[r2SCAN meta-GGA] Ag2Al3Ca (space group #191): highest Γ-point phonon frequency without LO–TO splitting = 394 cm⁻¹, lowest optical phonon frequency = 103 cm⁻¹, frequency of Ca vibrating in phase with its periodic images = 161 cm⁻¹
[r2SCAN meta-GGA] dolomite-type C2MgO6Sr: highest Γ-point phonon frequency without LO–TO splitting = 1453 cm⁻¹, Raman shift of the strongest line from 120 to 400 cm⁻¹ = 154 cm⁻¹, differential Raman cross-section per unit volume of the most intense peak between 120 and 400 cm⁻¹ = 29.8 10⁻⁹ per cm and steradian, Raman efficiency summed over all non-longitudinal modes between 120 and 400 cm⁻¹ = 51.6 10⁻⁹ per cm and steradian, integrated intensity of the strongest Raman peak between 120 and 400 cm⁻¹ relative to the whole spectrum = 31 %
[r2SCAN meta-GGA] BaCN2 (barium cyanamide) (space group #140): highest Γ-point phonon frequency without LO–TO splitting = 2001 cm⁻¹, differential Raman cross-section per unit volume of the most intense peak between 120 and 400 cm⁻¹ = 597.1 10⁻⁹ per cm and steradian, Raman efficiency summed over all non-longitudinal modes between 120 and 400 cm⁻¹ = 1097.8 10⁻⁹ per cm and steradian, integrated intensity of the strongest Raman peak between 120 and 400 cm⁻¹ relative to the whole spectrum = 49 % [experiment: highest zone-centre phonon 1960 cm⁻¹ (tetragonal, powder, FT-IR)]
[r2SCAN meta-GGA] AlLaSi2 (space group #164): highest Γ-point phonon frequency without LO–TO splitting = 381 cm⁻¹, lowest optical phonon frequency = 83 cm⁻¹, r.m.s. frequency √⟨ω²⟩ of the vibrational modes = 238 cm⁻¹
[r2SCAN+rVV10] CaSnS3 (space group R-3): highest Γ-point phonon frequency without LO–TO splitting = 344 cm⁻¹, Raman shift of the most intense peak = 334 cm⁻¹, dS/dΩ of the strongest Raman line with ω > 50 cm⁻¹ = 2048.4 10⁻⁹ per cm and steradian, combined scattering efficiency of all Raman peaks above 50 cm⁻¹ (longitudinal optical phonons omitted) = 2973.8 10⁻⁹ per cm and steradian, integrated intensity of the strongest Raman peak relative to the total above 50 cm⁻¹ (LO modes excluded) = 69 %
[r2SCAN meta-GGA] BaPd5 (space group P6/mmm): highest Γ-point phonon frequency without LO–TO splitting = 222 cm⁻¹, lowest optical phonon frequency = 58 cm⁻¹, frequency of Ba vibrating in phase with its periodic images = 87 cm⁻¹
[r2SCAN+rVV10] As2Pd2Rb (space group #12): highest Γ-point phonon frequency without LO–TO splitting = 234 cm⁻¹
[r2SCAN meta-GGA] LiPSr (space group #187): highest Γ-point phonon frequency without LO–TO splitting = 426 cm⁻¹, strongest IR peak wavenumber = 426 cm⁻¹, IR intensity ratio I_max/ΣI = 37 %, maximum IR mode intensity = 508 km/mol per formula unit, total integrated infrared absorption intensity per unit volume = 20.05 km/mol per Å³
[r2SCAN meta-GGA] BaNiZnP4 (space group I-4m2): highest Γ-point phonon frequency without LO–TO splitting = 458 cm⁻¹, lowest optical phonon frequency = 64 cm⁻¹, frequency of Ba vibrating in phase with its periodic images = 71 cm⁻¹
[r2SCAN+rVV10] AlNaP2S6 (space group #163): highest Γ-point phonon frequency without LO–TO splitting = 572 cm⁻¹, Raman shift of the strongest line from 120 to 400 cm⁻¹ = 380 cm⁻¹, differential Raman cross-section per unit volume of the most intense peak between 120 and 400 cm⁻¹ = 1602.3 10⁻⁹ per cm and steradian, Raman efficiency summed over all non-longitudinal modes between 120 and 400 cm⁻¹ = 3276.9 10⁻⁹ per cm and steradian, integrated intensity of the strongest Raman peak between 120 and 400 cm⁻¹ relative to the whole spectrum = 45 %
[r2SCAN meta-GGA] scheelite-type SrMoO4 (space group I41/a): highest Γ-point phonon frequency without LO–TO splitting = 902 cm⁻¹, Raman shift of the strongest line from 120 to 400 cm⁻¹ = 326 cm⁻¹, differential Raman cross-section per unit volume of the most intense peak between 120 and 400 cm⁻¹ = 148.5 10⁻⁹ per cm and steradian, Raman efficiency summed over all non-longitudinal modes between 120 and 400 cm⁻¹ = 379.4 10⁻⁹ per cm and steradian, integrated intensity of the strongest Raman peak between 120 and 400 cm⁻¹ relative to the total above 50 cm⁻¹ (LO modes excluded) = 17 % [experiment: highest zone-centre phonon 886 cm⁻¹ (powder, FT-Raman)]
[r2SCAN+rVV10] SrMg2As2 (space group P-3m1): highest Γ-point phonon frequency without LO–TO splitting = 276 cm⁻¹, dS/dΩ of the strongest Raman line with ω > 50 cm⁻¹ = 425.1 10⁻⁹ per cm and steradian, combined scattering efficiency of all Raman peaks above 50 cm⁻¹ (longitudinal optical phonons omitted) = 1057.1 10⁻⁹ per cm and steradian, area of the most intense Raman band as a percentage of the total spectral area = 40 %
[r2SCAN meta-GGA] KBS2 (potassium metathioborate) (space group #167): highest Γ-point phonon frequency without LO–TO splitting = 952 cm⁻¹, Raman shift of the strongest line from 120 to 400 cm⁻¹ = 314 cm⁻¹, differential Raman cross-section per unit volume of the most intense peak between 120 and 400 cm⁻¹ = 154.5 10⁻⁹ per cm and steradian, Raman efficiency summed over all non-longitudinal modes between 120 and 400 cm⁻¹ = 355.2 10⁻⁹ per cm and steradian, integrated intensity of the strongest Raman peak between 120 and 400 cm⁻¹ relative to the whole spectrum = 18 %
[r2SCAN meta-GGA] CuLu2NaO4 (space group #164): highest Γ-point phonon frequency without LO–TO splitting = 706 cm⁻¹, Raman shift of the most intense peak = 396 cm⁻¹, dS/dΩ of the strongest Raman line with ω > 50 cm⁻¹ = 54.1 10⁻⁹ per cm and steradian, combined scattering efficiency of all Raman peaks above 50 cm⁻¹ (longitudinal optical phonons omitted) = 103.2 10⁻⁹ per cm and steradian, integrated intensity of the strongest Raman peak relative to the total above 50 cm⁻¹ (LO modes excluded) = 52 %
[r2SCAN meta-GGA] SbIO6 (space group R-3): highest Γ-point phonon frequency without LO–TO splitting = 830 cm⁻¹, Raman shift of the most intense peak = 326 cm⁻¹, dS/dΩ of the strongest Raman line with ω > 50 cm⁻¹ = 1139.8 10⁻⁹ per cm and steradian, combined scattering efficiency of all Raman peaks above 50 cm⁻¹ (longitudinal optical phonons omitted) = 1575.2 10⁻⁹ per cm and steradian, integrated intensity of the strongest Raman peak relative to the total above 50 cm⁻¹ (LO modes excluded) = 72 %
[r2SCAN meta-GGA] L12 Al3Tm: highest Γ-point phonon frequency without LO–TO splitting = 290 cm⁻¹, lowest optical phonon frequency = 186 cm⁻¹, r.m.s. frequency √⟨ω²⟩ of the vibrational modes = 216 cm⁻¹
[r2SCAN meta-GGA] CaGe3Mg4 (space group #123): highest Γ-point phonon frequency without LO–TO splitting = 306 cm⁻¹, lowest optical phonon frequency = 50 cm⁻¹, frequency of Ca vibrating in phase with its periodic images = 107 cm⁻¹
[r2SCAN meta-GGA] GeIr2Li (space group #225): highest Γ-point phonon frequency without LO–TO splitting = 487 cm⁻¹, lowest optical phonon frequency = 157 cm⁻¹, r.m.s. frequency √⟨ω²⟩ of the vibrational modes = 278 cm⁻¹
[r2SCAN meta-GGA] KAlMo2O8 (potassium aluminum molybdate) (space group #164): highest Γ-point phonon frequency without LO–TO splitting = 1016 cm⁻¹, Raman shift of the strongest line from 120 to 400 cm⁻¹ = 376 cm⁻¹, differential Raman cross-section per unit volume of the most intense peak between 120 and 400 cm⁻¹ = 170.0 10⁻⁹ per cm and steradian, Raman efficiency summed over all non-longitudinal modes between 120 and 400 cm⁻¹ = 263.8 10⁻⁹ per cm and steradian, integrated intensity of the strongest Raman peak between 120 and 400 cm⁻¹ relative to the whole spectrum = 30 % [experiment: highest zone-centre phonon 1003 cm⁻¹ (powder, 295 K, Raman spectroscopy)]
[r2SCAN meta-GGA] Al2Bi2O7Rb2 (space group #164): highest Γ-point phonon frequency without LO–TO splitting = 953 cm⁻¹, strongest IR peak wavenumber = 721 cm⁻¹, IR intensity ratio I_max/ΣI = 62 %, maximum IR mode intensity = 4378 km/mol per formula unit, total integrated infrared absorption intensity per unit volume = 29.09 km/mol per Å³
[r2SCAN+rVV10] MgS3Sn (space group #148): highest Γ-point phonon frequency without LO–TO splitting = 359 cm⁻¹, Raman shift of the most intense peak = 336 cm⁻¹, dS/dΩ of the strongest Raman line with ω > 50 cm⁻¹ = 4997.9 10⁻⁹ per cm and steradian, combined scattering efficiency of all Raman peaks above 50 cm⁻¹ (longitudinal optical phonons omitted) = 6642.8 10⁻⁹ per cm and steradian, integrated intensity of the strongest Raman peak relative to the total above 50 cm⁻¹ (LO modes excluded) = 75 %
[r2SCAN meta-GGA] ZrV2H6 (space group I4/mmm): highest Γ-point phonon frequency without LO–TO splitting = 1324 cm⁻¹, lowest optical phonon frequency = 154 cm⁻¹, frequency of H vibrating in phase with its periodic images = 1170 cm⁻¹
[r2SCAN+rVV10] SiCH2Cl2 (space group Cc): highest Γ-point phonon frequency without LO–TO splitting = 3054 cm⁻¹, Raman shift of the strongest line from 120 to 400 cm⁻¹ = 251 cm⁻¹, differential Raman cross-section per unit volume of the most intense peak between 120 and 400 cm⁻¹ = 28.0 10⁻⁹ per cm and steradian, Raman efficiency summed over all non-longitudinal modes between 120 and 400 cm⁻¹ = 137.8 10⁻⁹ per cm and steradian, integrated intensity of the strongest Raman peak between 120 and 400 cm⁻¹ relative to the whole spectrum = 6 %
[r2SCAN+rVV10] CaMg2Br6 (space group P-31m): highest Γ-point phonon frequency without LO–TO splitting = 277 cm⁻¹, Raman shift of the strongest line from 120 to 400 cm⁻¹ = 146 cm⁻¹, differential Raman cross-section per unit volume of the most intense peak between 120 and 400 cm⁻¹ = 169.2 10⁻⁹ per cm and steradian, Raman efficiency summed over all non-longitudinal modes between 120 and 400 cm⁻¹ = 177.4 10⁻⁹ per cm and steradian, integrated intensity of the strongest Raman peak between 120 and 400 cm⁻¹ relative to the whole spectrum = 89 %
[r2SCAN meta-GGA] GaLi2Lu (space group #225): highest Γ-point phonon frequency without LO–TO splitting = 392 cm⁻¹, lowest optical phonon frequency = 112 cm⁻¹, frequency of Lu vibrating in phase with its periodic images = 95 cm⁻¹
[r2SCAN meta-GGA] CsTeF5 (cesium pentafluorotellurate(IV)) (space group #1): highest Γ-point phonon frequency without LO–TO splitting = 609 cm⁻¹, Raman shift of the strongest line from 120 to 400 cm⁻¹ = 241 cm⁻¹, differential Raman cross-section per unit volume of the most intense peak between 120 and 400 cm⁻¹ = 10.3 10⁻⁹ per cm and steradian, Raman efficiency summed over all non-longitudinal modes between 120 and 400 cm⁻¹ = 28.0 10⁻⁹ per cm and steradian, integrated intensity of the strongest Raman peak between 120 and 400 cm⁻¹ relative to the whole spectrum = 8 %
[r2SCAN+rVV10] In6ScTh (space group #225): highest Γ-point phonon frequency without LO–TO splitting = 165 cm⁻¹, lowest optical phonon frequency = 50 cm⁻¹, frequency of Sc vibrating in phase with its periodic images = 147 cm⁻¹
[r2SCAN meta-GGA] PbMg(CO3)2 (space group R-3): highest Γ-point phonon frequency without LO–TO splitting = 1440 cm⁻¹, Raman shift of the strongest line from 120 to 400 cm⁻¹ = 153 cm⁻¹, differential Raman cross-section per unit volume of the most intense peak between 120 and 400 cm⁻¹ = 56.9 10⁻⁹ per cm and steradian, Raman efficiency summed over all non-longitudinal modes between 120 and 400 cm⁻¹ = 100.1 10⁻⁹ per cm and steradian, integrated intensity of the strongest Raman peak between 120 and 400 cm⁻¹ relative to the whole spectrum = 29 %
[r2SCAN meta-GGA] Cu3HPd (space group #221): highest Γ-point phonon frequency without LO–TO splitting = 533 cm⁻¹, lowest optical phonon frequency = 137 cm⁻¹, frequency of H vibrating in phase with its periodic images = 528 cm⁻¹
[r2SCAN meta-GGA] GdHfH4 (space group P4/mmm): highest Γ-point phonon frequency without LO–TO splitting = 1301 cm⁻¹, lowest optical phonon frequency = 118 cm⁻¹, frequency of H vibrating in phase with its periodic images = 1129 cm⁻¹
[r2SCAN meta-GGA] B4LuTc (space group #65): highest Γ-point phonon frequency without LO–TO splitting = 930 cm⁻¹, lowest optical phonon frequency = 121 cm⁻¹, r.m.s. frequency √⟨ω²⟩ of the vibrational modes = 534 cm⁻¹
[r2SCAN meta-GGA] CsHPd (space group #63): highest Γ-point phonon frequency without LO–TO splitting = 1475 cm⁻¹, strongest IR peak wavenumber = 1267 cm⁻¹, IR intensity ratio I_max/ΣI = 52 %, maximum IR mode intensity = 113 km/mol per formula unit, total integrated infrared absorption intensity per unit volume = 2.73 km/mol per Å³